As measured, unstrained Fe (γ (fcc)) has an ordered moment of 0.7 μB (for Fe, precipitates in fcc copper, 1.5-4.6 K, neutron diffraction). PBEsol+SOC gives A15 Fe (+2.4% biaxial strain in the (001) plane) (remark: doubtful: the result may owe much to the strain of another method's geometry) a maximum site-projected spin moment of 2.493 μB. HSE predicts that AgCuAsO4 in I-4 (+4.5% shear strain between [100] and [001]) has a maximum site-projected spin moment of 0.788 μB, an E_strained − E_unstrained of 1.773 meV per atom and a stress in shear of 0.872 GPa. r²SCAN+D3(BJ) gives SmYO2Br2 in Imma a maximum site-projected spin moment of 4.863 μB. In experiments on CuCrO2 (R-3m), the ordered moment is 2.8 μB (single crystal, for Cr, 5 K, neutron diffraction). PBEsol+SOC predicts that CuCrO2 in Cmcm has a maximum site-projected spin moment of 2.658 μB and a max. abs. orbital moment on a single atom of 0.029 μB.